{"compound": "tetragonal Ga₃Al₂N₂P₃", "space_group": "I4̄m2, No. 119", "method": "r2SCAN", "hole effective mass m_h* harmonically averaged over directions [m0]": 0.279}
{"compound": "tetragonal Ga₄NP₂As", "space_group": "P4̄m2, No. 115", "method": "HSE06", "calculated maximum bandgap in the neighbourhood of the Fermi energy [eV]": 1.071, "calculated gap between the highest occupied and lowest unoccupied levels [eV]": 1.071}
{"compound": "monoclinic KNa₃Cu₄S₄ (potassium sodium copper sulfide)", "space_group": "C2/m, No. 12", "method": "r2SCAN", "excess enthalpy over a mechanical mixture of P63/mmc KCuS and P63/mmc NaCuS [meV per atom]": 12.01}
{"compound": "Co2Pt2Cu3", "space_group": "C2/m", "method": "EAM (force field)", "VRH shear modulus G [GPa]": 50.56, "Young's modulus (Voigt–Reuss–Hill average) [GPa]": 137.9, "ν (Hill average)": 0.364, "polycrystalline longitudinal elastic wave velocity v_l [km/s]": 4.153, "polycrystalline transverse sound velocity [km/s]": 1.920, "elastic Debye temperature θ_D [K]": 280.6}
{"compound": "rhombohedral Cd₂Zn₃Te₅ (cadmium zinc telluride)", "space_group": "R3m, No. 160", "system": "neutral Zn-on-Te antisite (Zn_Te) (site 4 of 5), 40-atom cell, from the pure elements", "method": "LDA", "remark": "doubtful: it includes the strain energy of another functional's geometry", "ΔE_f [eV]": 3.3}
{"compound": "Hf4Co7Ge6", "space_group": "Im-3m", "system": "In substituting for Hf, 1 in 8", "method": "MS0", "DOS near E_F (about ±0.4 eV) [states/eV per atom]": 0.504}
{"compound": "hexagonal Pt₂B (platinum boride)", "space_group": "P6₃/mmc, No. 194", "system": "substitutional Ga impurity at the Pt site (Ga_Pt), 1 in 16", "method": "HLE17", "DOS near E_F (about ±0.4 eV) [states/eV per atom]": 0.332}
{"compound": "orthorhombic magnesium germanium nitride", "space_group": "Pna2₁, No. 33", "system": "substitutional Bi impurity at the Mg site (Bi_Mg), 25% Bi", "method": "MN15-L", "calculated maximum bandgap in the neighbourhood of the Fermi energy [eV]": 1.434, "calculated gap between the highest occupied and lowest unoccupied levels [eV]": 0.000, "observed": "MgGeN2 (Pna21): band gap = 4.28 eV (film, optical transmittance)"}
{"compound": "orthorhombic intermetallic LaIrIn₂", "space_group": "Cmcm, No. 63", "method": "BEEF-vdW", "remark": "doubtful: it includes the strain energy of another functional's geometry", "formation energy from the elements [eV per atom]": -0.6}
{"compound": "hexagonal HfZrCGe", "space_group": "P6̄m2, No. 187", "system": "neutral Zr vacancy defect (Vac_Zr), 32-atom cell", "method": "SCAN", "DOS near E_F (about ±0.4 eV) [states/eV per atom]": 0.297}
{"compound": "tetragonal WVO₄ (tungsten vanadium oxide)", "space_group": "I4₁md, No. 109", "system": "(110) face, 9.4 Å film", "method": "PBEsol", "γ_surf [J m-2]": 1.2}
{"compound": "rhombohedral intermetallic Ca₂RhAl₃", "space_group": "R3̄m, No. 166", "system": "neutral Rh-on-Al antisite (Rh_Al), 24-atom cell", "method": "r2SCAN", "DOS near E_F (about ±0.4 eV) [states/eV per atom]": 0.522}
{"compound": "TiNb2Mo3", "space_group": "P4/mmm", "system": "Ta substituting for Nb, 1 in 8", "method": "r2SCAN", "DOS near E_F (about ±0.4 eV) [states/eV per atom]": 1.032}
{"compound": "tetragonal intermetallic Ti₂NbRu₃", "space_group": "P4/mmm, No. 123", "system": "(110) face, 8.7 Å film", "method": "r2SCAN", "DOS near E_F (about ±0.2 eV) [states/eV per atom]": 0.610}
{"compound": "monoclinic YSc₂Al₃N₆ (yttrium scandium aluminum nitride)", "space_group": "P2/m, No. 10", "method": "PET-MAD-S 1.6 (machine-learned potential)", "K_0 [GPa]": 177}
{"compound": "β-MoSi2", "space_group": "P6222", "system": "Rh substituting for Si, 1 in 18", "method": "r2SCAN", "calculated gap between the highest occupied and lowest unoccupied levels [eV]": 0.000}
{"compound": "rhombohedral KClF₂", "space_group": "R3̄m, No. 166", "system": "(112̄0) face, 8.6 Å film", "method": "HSE06", "IP [eV]": 7.6}
{"compound": "trigonal Nb₆SnS₈ (niobium tin sulfide)", "space_group": "P3̄, No. 147", "system": "substitutional I impurity at the S site (I_S) (6-fold site), 1 in 16", "method": "LDA", "remark": "doubtful: it includes the strain energy of another functional's geometry", "substitution energy E_sub [eV]": 3.5}
{"compound": "CaInF6", "space_group": "Fm-3m", "system": "(001) surface, 17.2 Å film", "method": "PBEsol", "γ_surf [J m-2]": 0.3}
{"compound": "hexagonal BaRh₆Ge₄ (barium rhodium germanide)", "space_group": "P6̄m2, No. 187", "system": "neutral Rh vacancy defect (Vac_Rh) (12-fold site), 33-atom cell", "method": "r2SCAN", "avg. 1NN radial relaxation around the defect (+ outward, − inward) [angstrom]": -0.008, "displacement d_max of the most displaced host atom [angstrom]": 0.174}
{"compound": "orthorhombic Sc₃TiN₄ (scandium titanium nitride)", "space_group": "Cmmm, No. 65", "system": "neutral native N interstitial (Nᵢ), 32-atom cell", "method": "LDA", "DOS near E_F (about ±0.4 eV) [states/eV per atom]": 0.189}
{"compound": "trigonal intermetallic ScAgGa", "space_group": "P31m, No. 157", "method": "LDA", "DOS near E_F (about ±0.4 eV) [states/eV per atom]": 0.519}
{"compound": "rhombohedral intermetallic SrMgNiGa", "space_group": "R3m, No. 160", "method": "WC", "DOS near E_F (about ±0.4 eV) [states/eV per atom]": 0.638}
{"compound": "trigonal CsRbCd₂P₂ (cesium rubidium cadmium phosphide)", "space_group": "P3̄m1, No. 164", "method": "PBEsol", "calculated E_g^dir [eV]": 0.303}